Calculated properties

Compound; Symmetry; System; Theory; Remark; Result; measured
YMnCo; Imma; +2% biaxial strain in the (001) plane; DFT-PBEsol; -; "density of states within about 0.2 eV of the Fermi level 1.019 states/eV per atom; spin polarisation near the Fermi level -4.13 %; largest spin moment on one atom 2.278 μB; energy relative to the unstrained cell 5.295 meV/atom; mean in-plane stress, positive in tension 2.824 GPa"; -
Sn4SiC3; Pmm2; at 1 GPa; r2SCAN+rVV10; -; density of states within about 0.2 eV of the Fermi level 0.330 states/eV per atom; -
Ba3Hf3Al2; P-4m2; at 6 GPa; DFT-PBEsol; -; density of states within about 0.2 eV of the Fermi level 1.154 states/eV per atom; -
Cd2SSe; R-3m; -; DFT (LDA); -; "density of states within about 0.2 eV of the Fermi level 0.282 states/eV per atom; mean Fermi velocity 3.207 10⁵ m/s"; -
Si3C2Ge; P3m1; -; DFT-r2SCAN; -; density of states within about 0.2 eV of the Fermi level 0.202 states/eV per atom; -
HfTi3N4; Cmmm; -; DFT-PBE; -; density of states within about 0.2 eV of the Fermi level 0.404 states/eV per atom; -
NiO (nickel(II) oxide); Fm-3m; -1% biaxial strain in the (110) plane; DFT-PBE; -; "density of states within about 0.2 eV of the Fermi level 0.573 states/eV per atom; mean Fermi velocity 2.942 10⁵ m/s; spin polarisation near the Fermi level 7.04 %; largest spin moment on one atom 1.436 μB; energy relative to the unstrained cell 1.334 meV/atom; mean in-plane stress, positive in tension -2.254 GPa"; unstrained NiO (Fm-3m): ordered moment 1.8 μB (for Ni, antiferromagnetic)
B1 zinc telluride; -; on the lattice of MnTe; DFT (LDA); -; "density of states within about 0.2 eV of the Fermi level 0.480 states/eV per atom; mean Fermi velocity 7.003 10⁵ m/s"; -
ZrPtCo2Si4; Pm; at 8 GPa; DFT-PBE; -; density of states within about 0.2 eV of the Fermi level 0.421 states/eV per atom; -
Co2B (dicobalt boride); I4/mcm; -; DFT-r2SCAN; -; "density of states within about 0.2 eV of the Fermi level 0.599 states/eV per atom; spin polarisation near the Fermi level -67.53 %; largest spin moment on one atom 1.431 μB"; ordered moment 0.8 μB (tetragonal CuAl2-type, for Co)
Mn3AgZn2; Cmmm; -; DFT-PBE; -; "density of states within about 0.2 eV of the Fermi level 0.897 states/eV per atom; spin polarisation near the Fermi level -60.79 %; largest spin moment on one atom 3.343 μB"; -
MnCo7; P4/mmm; -2.4% biaxial strain in the (001) plane; DFT-PBE; -; "density of states within about 0.2 eV of the Fermi level 1.405 states/eV per atom; spin polarisation near the Fermi level -20.44 %; largest spin moment on one atom 1.709 μB"; -
TaMoGeSi3; Amm2; +0.75% biaxial strain in the (001) plane; DFT-PBE; -; density of states within about 0.2 eV of the Fermi level 0.264 states/eV per atom; -
Hf2NbCr2N5; R3m; -3% biaxial strain in the (0001) plane; r2SCAN+rVV10; -; "density of states within about 0.2 eV of the Fermi level 0.309 states/eV per atom; spin polarisation near the Fermi level 6.42 %; largest spin moment on one atom 2.563 μB"; -
RuRh; R-3m; -; SCAN; -; "density of states within about 0.2 eV of the Fermi level 0.947 states/eV per atom; mean Fermi velocity 6.557 10⁵ m/s"; -
Co6PdGaN2; P4/mmm; +4.5% shear strain between [110] and [001]; DFT-PBEsol; -; "density of states within about 0.2 eV of the Fermi level 1.110 states/eV per atom; spin polarisation near the Fermi level -51.50 %; largest spin moment on one atom 1.389 μB; energy relative to the unstrained cell 5.006 meV/atom; shear stress 3.410 GPa"; -
SnZnPF; P4/mmm; -; DFT-PBE; -; "density of states within about 0.2 eV of the Fermi level 0.378 states/eV per atom; shear modulus (Hill average) 18.80 GPa; Young's modulus (Hill average) 49.75 GPa; elastic constant C11 49.70 GPa; elastic constant C12 28.53 GPa; elastic constant C13 38.35 GPa"; -
BiSn; Fm-3m; +2% uniaxial strain along [110], other dimensions held; PBE+D3(BJ); doubtful: the k-mesh, or the interpolation on it, may be too coarse; "density of states within about 0.2 eV of the Fermi level 0.593 states/eV per atom; mean Fermi velocity 12.65 10⁵ m/s"; -
W3Mo3B2P2; Amm2; +2% biaxial strain in the (001) plane, other dimensions held; DFT (LDA); -; "density of states within about 0.2 eV of the Fermi level 0.555 states/eV per atom; energy relative to the unstrained cell 18.14 meV/atom; mean in-plane stress, positive in tension 11.42 GPa"; -
ZrNbIr2; Pm; on the lattice of ZrNbNi2; DFT-r2SCAN; -; "density of states within about 0.2 eV of the Fermi level 0.548 states/eV per atom; mean Fermi velocity 4.739 10⁵ m/s"; -
HfZrNbN3; Imm2; +2.25% biaxial strain in the (100) plane; WC; -; density of states within about 0.2 eV of the Fermi level 0.371 states/eV per atom; -
YCr2B6; Immm; -; DFT-r2SCAN; -; density of states within about 0.2 eV of the Fermi level 0.413 states/eV per atom; -
ScNbTe4; P-6m2; -; DFT (LDA); -; density of states within about 0.2 eV of the Fermi level 0.990 states/eV per atom; -
Nb6TlIn; Pm-3; on the lattice of Nb6CdIn; DFT-PBEsol; -; density of states within about 0.2 eV of the Fermi level 1.475 states/eV per atom; -
MnNiGaSn; F-43m; -; MS2; -; "density of states within about 0.2 eV of the Fermi level 0.369 states/eV per atom; mean Fermi velocity 5.445 10⁵ m/s; spin polarisation near the Fermi level 42.97 %; largest spin moment on one atom 3.815 μB"; -
TiNiAl2; Fm-3m; at 4.5 GPa; DFT-PBEsol; -; "density of states within about 0.2 eV of the Fermi level 1.036 states/eV per atom; mean Fermi velocity 2.179 10⁵ m/s; spin polarisation near the Fermi level 0.95 %"; -
Mo6PtAl; Pm-3; -; DFT-PBE; -; density of states within about 0.2 eV of the Fermi level 0.526 states/eV per atom; -
hcp Co; P63/mmc; -1% uniaxial strain along [0001]; DFT-PBEsol; -; "density of states within about 0.2 eV of the Fermi level 0.821 states/eV per atom; mean Fermi velocity 3.805 10⁵ m/s; spin polarisation near the Fermi level -59.61 %; largest spin moment on one atom 1.563 μB; energy relative to the unstrained cell 1.340 meV/atom; uniaxial stress, positive in tension -4.180 GPa"; unstrained Co (P63/mmc): ordered moment 1.71 μB (powder, for Co)
WVS4; -; atomically thin sheet, +1.5% biaxial strain in its plane; DFT-PBE; -; "density of states within about 0.2 eV of the Fermi level 0.481 states/eV per atom; energy relative to the unstrained cell 5.750 meV/atom; mean in-plane stress, positive in tension 2.168 N/m"; -
Pt5PdGe2Si; Amm2; +3% uniaxial strain along [010]; DFT-r2SCAN; -; "density of states within about 0.2 eV of the Fermi level 0.208 states/eV per atom; energy relative to the unstrained cell 4.680 meV/atom; uniaxial stress, positive in tension 3.443 GPa"; -
SnGe; I-4m2; -; DFT-PBEsol; -; density of states within about 0.2 eV of the Fermi level 0.427 states/eV per atom; -
Nb4CN3; P-3m1; -; DFT-PBE; -; density of states within about 0.2 eV of the Fermi level 0.309 states/eV per atom; -